DFT results

| Formula | Space group | Case | Functional | Computed band-gap energy [eV] | expt. |
|---|---|---|---|---|---|
| Ag1 Al3 As2 Se2 | P-4m2 | - | G0W0 with spin-orbit coupling | 2.4 | - |
| As1 O5 P1 | P2_12_12_1 | - | HSE06 hybrid DFT | 4.5 | - |
| triclinic Ag2Mo2O7 | - | - | r2SCAN+rVV10 | 2.0 | band gap 2.63 eV (diffuse reflectance) |
| Ruddlesden-Popper Sr2FeO4 | - | - | r2SCAN meta-GGA | 0.0 | - |
| Li1 Na1 S2 Zn1 | P3m1 | - | DD-r2SCANH with spin-orbit coupling | 4.0 | Li1 Na1 S2 Zn1 (alloy, P-3m1): band gap 3.41 eV (UV-Vis transmission) |
| Au2O3 | Fdd2 | no spin | r2SCAN0 | 3.6 | - |
| In2 Se3 | P-3m1 | - | r2SCAN+rVV10 | 0.3 | In2 Se3 (phase not stated): band gap 1.3 eV (indirect, bulk) |
| Al2 O5 Si1 | Pnnm | - | r2SCAN+rVV10 | 5.5 | band gap 9.2 eV (andalusite, 300 K, normal-incidence specular reflectance) |
| AgCu2PS4 | I-42m | - | HSE06 hybrid DFT | 2.5 | - |
| ordered LaGa0.5Al0.5O3 | R-3 | - | HSE06 hybrid DFT | 5.8 | - |
| Mg3 Se2 Te1 | Cmc2_1 | - | evGW0 | 4.5 | - |
| Lu2ZrO5 | C2/c | - | DD-RSH-CAM with spin-orbit coupling | 7.3 | - |